Calculated properties

In experiments on unstrained SnHgCu2S4 (I-42m), the band gap is 0.9 eV (powder, diffuse reflectance).
Q: What does HSE06 give for stannite-type SnHgCu<sub>2</sub>S<sub>4</sub> (+1.5% biaxial strain in the (001) plane)?
A: The theoretical E<sub>g</sub>^dir is 0.722 eV, the strain-induced change in total energy is 2.380 meV atom⁻¹ and the mean in-plane stress σ<sub>∥</sub> (positive = tensile) is 1.178 GPa.

Q: What does PBEsol give for TaVN2 [Pmm2]?
A: The lowest ω<sub>opt</sub>(Γ) (< 0 if imaginary) is 244.4 cm^-1.

Task: estimate the PET-MAD-S 1.6 (machine-learned potential) result for Ra<sub>2</sub>AsPH<sub>2</sub> [Pm].
Answer: volume 27.0 Å^3/atom

Experiment gives Zn0.75Mg0.25S (alloy, P63mc) a band gap of 3.95 eV (film, 300 K, optical transmission).
Task: estimate the HSE06 result for Zn<sub>3</sub>MgS<sub>4</sub> [P-4m2] (on the lattice of MgCd3S4).
Answer: theoretical E<sub>g</sub>^dir 2.696 eV